First-principles data

With r2SCAN meta-GGA, we obtain for Zn2AuY3 in #123 an average volume per atom of 23 A^3/atom.
Calculations on Sr4Ba5 in #139 with PET-MAD-S 1.6 (machine-learned potential) yield an average volume per atom of 59 A^3/atom.
With PET-MAD-S 1.6 (machine-learned potential), we obtain for CaZnGa3 in I4mm an average volume per atom of 19 A^3/atom.
With HSEsol, we obtain for Sn3GaIn2Ag2 in #21 (remark: doubtful: it relaxed to a cell whose proportions differ from the given one's by over 8%) an average volume per atom of 23 A^3/atom.
With r2SCAN meta-GGA, we obtain for InZrSeS in #160 an average volume per atom of 25 A^3/atom.
Calculations on MnPrGe in #129 with TM yield an average volume per atom of 20 A^3/atom.
Calculations on Al2MoNb3C2 in #156 with r2SCAN meta-GGA yield an average volume per atom of 14 A^3/atom.
Calculations on Pd4Pt2Cu2Fe in #44 with DFT (PBEsol) yield an average volume per atom of 14 A^3/atom.
Calculations on Cd2Be4Se5S in P1 with PET-OMAD-S (machine-learned potential) yield an average volume per atom of 19 A^3/atom.
With PET-OMat-S (machine-learned potential), we obtain for GaMnMoC in #164 an average volume per atom of 12 A^3/atom.
With r2SCAN meta-GGA, we obtain for PdMnNi3 in Imm2 an average volume per atom of 12 A^3/atom.
With DFT (PBEsol), we obtain for Zr2CoSi2 in C2/m an average volume per atom of 16 A^3/atom.
With HSE06+D3, we obtain for W3Se3S2Te in Cm an average volume per atom of 20 A^3/atom.
With MACE-MPA-0+D3(BJ) (machine-learned potential), we obtain for CuSc3O6 in #2 an average volume per atom of 11 A^3/atom.
With r2SCAN meta-GGA, we obtain for Mg3Y3PtAgAl in P-6 an average volume per atom of 23 A^3/atom.
With PET-MAD-S 1.6 (machine-learned potential), we obtain for CaSrBa2Se3S in #1 an average volume per atom of 31 A^3/atom.
With r2SCAN meta-GGA, we obtain for AlCu4 in #11 an average volume per atom of 12 A^3/atom.
With r2SCAN+D3(BJ)-ATM, we obtain for HfGeO4 in #141 an average volume per atom of 12 A^3/atom. When HfGeO4 (I41/a) is measured, the volume is 10.34 Å³/atom (diffraction).
With HISS, we obtain for Ru5MoTaW in #8 an average volume per atom of 14 A^3/atom.
With HSE06 hybrid DFT, we obtain for PtF4 in I41md (remark: doubtful: two programs disagree under PBEsol) an average volume per atom of 13 A^3/atom. As measured, PtF4 (Fdd2) has a volume of 12.71 Å³/atom (293 K, diffraction).
Calculations on Ni2SrGe in #166 with PET-OMat-S (machine-learned potential) yield an average volume per atom of 19 A^3/atom.
Calculations on SnZnCu2Se4 in #5 with MACE-MPA-0 (machine-learned potential) yield an average volume per atom of 24 A^3/atom. In experiments on SnZnCu2Se4 (I-42m), the volume is 22.93 Å³/atom (diffraction).
With HSE06 hybrid DFT, we obtain for Nb2CaO6 in #12 (remark: doubtful: the cells may differ in a second way, such as a distortion that only some of them made, so their differences needn't come from the stated change) an average volume per atom of 14 A^3/atom. Experimentally, Nb2CaO6 (Pbcn) has a volume of 12.41 Å³/atom (diffraction).
With DFT (PBEsol), we obtain for ordered LaSi0.5Ge0.5 in #11 an average volume per atom of 25 A^3/atom.